Calculated properties

Within SevenNet-l3i5 (machine-learned potential), MgNb2O6 (P-421m) is found to have an average volume per atom of 12.0 A^3/atom. Measurements on MgNb2O6 (Pbcn) find a volume of 11.31 Å³/atom (diffraction).

Within PBE+D3(BJ), trigonal PtHfSe$_4$ (#164) (remark: doubtful: the average over energy may be far from the value at the Fermi level itself, and can even change the other way) is found to have an electronic DOS in a window of about ±0.4 eV centered on the Fermi energy of 0.150 states/eV per atom.

Within PET-OMat-S (machine-learned potential), Ge2Si5C (I-4) is found to have a formation enthalpy of 0.10 eV per atom.

Zn5S2Se2Te (I-4m2) was studied in PBE (remark: doubtful), where its hole effective mass m$_h$* harmonically averaged over directions equals 0.278 m₀.

Within HSEsol, a 2D slab of trigonal PtS$_2$ (#164) (number of layers: 3) is found to have an electron affinity of 4.84 eV.

Within BLYP, the (010) facet of orthorhombic VTiO$_4$ (#65) (d$_{slab}$ = 6.5 Å) is found to have an electron affinity of 4.81 eV.

Al on the Pb site in tetragonal PbSi$_2$N$_4$ (#122) (1/4 substitution) was studied in mBJ, where its maximum atom-resolved spin moment equals 0.084 μB.

Within LDA, rhombohedral Ti$_2$PbBaO$_6$ (#160) (remark: doubtful: it includes the strain energy of another functional's geometry) is found to have a formation energy referenced to the R3m phases of BaTiO$_3$ and PbTiO$_3$ of 1.502 meV atom⁻¹.

Within PET-MAD-S 1.6 (machine-learned potential), Zn3PbSn2As5P (I212121) is found to have a B$_0$ of 58 GPa.

monoclinic ordered Bi$_2$S$_{1.5}$Te$_{1.5}$ (#12) was studied in PET-MAD-S 1.6+D3(BJ) (machine-learned potential), where its lowest zone-centre optic mode frequency (negative when imaginary) equals 36.92 1/cm.

Within PBEsol, a neutral Sc vacancy (site 2 of 2) in rhombohedral AlGaSc$_2$O$_6$ (#146) (supercell size: 40 atoms) is found to have an average outward breathing displacement of the defect's nearest neighbours of 0.176 Å and a maximum displacement of a host atom from its unrelaxed position of 0.211 Å.

Within PBE, the (110) facet of β-AlLi (d$_{slab}$ = 15.7 Å) is found to have a vacuum work function of 4.02 eV.

Within MACE-MPA-0 (machine-learned potential), the (110) facet of tetragonal TaO$_2$ (#141) (d$_{slab}$ = 4.3 Å) is found to have a surface formation energy of 1.75 J/m^2.

C on the As site in trigonal AlGa$_2$P$_2$As (#156) (1/4 substitution) was studied in PBE (remark: doubtful), where its net magnetic moment of the simulation cell (spin only) equals 0.197 μB and its maximum atom-resolved spin moment equals 0.020 μB.

A neutral As vacancy (site 4 of 5) in rhombohedral ordered Ga$_{0.8}$Al$_{0.2}$As (#160) (supercell size: 40 atoms) was studied in PBEsol (remark: doubtful: the moment doesn't fit the electron count, so bands are partly filled on this k-mesh), where its net magnetic moment of the simulation cell (spin only) equals 0.852 μB and its maximum atom-resolved spin moment equals 0.056 μB.

The (110) surface of Fe3PtPd2 (P4/mmm) (5.8 Å film) was studied in EAM (force field), where its surface formation energy equals 2.02 J/m^2.

The (11$\bar{2}$0) facet of hexagonal Ge$_3$C (#187) (d$_{slab}$ = 5.5 Å) was studied in PBE, where its surface formation energy equals 0.17 J/m^2.

A neutral Cd vacancy (site 2 of 2) in PbCd2Zn3Se6 (Cm) (36-atom cell) was studied in PBE, where its calculated max. energy gap near E$_F$ equals 0.784 eV and its calculated energy gap between occupied and unoccupied states equals 0.784 eV.

GaAl4AsP4 (I-4) was studied in PBEsol, where its formation enthalpy equals -0.51 eV per atom.

A neutral Si vacancy (site 3 of 5) in trigonal SnSi$_5$C$_6$ (#156) (supercell size: 48 atoms) was studied in PBEsol (remark: doubtful), where its net magnetic moment of the simulation cell (spin only) equals 0.214 μB and its maximum atom-resolved spin moment equals 0.080 μB.

tetragonal NiLaSi (#109) was studied in PBE, where its electronic DOS in a window of about ±0.2 eV centered on the Fermi energy equals 0.770 states/eV per atom.

Within PBEsol, trigonal TiSnO$_4$ (#149) is found to have an electron effective mass m* of 1.88 m₀.

Within PBEsol, tetragonal AlGa$_2$P$_3$ (#119) is found to have an average volume per atom of 20.2 A^3/atom.

cubic Ni$_6$PtFe (#225) was studied in PBEsol, where its lattice parameter a equals 7.098 Å.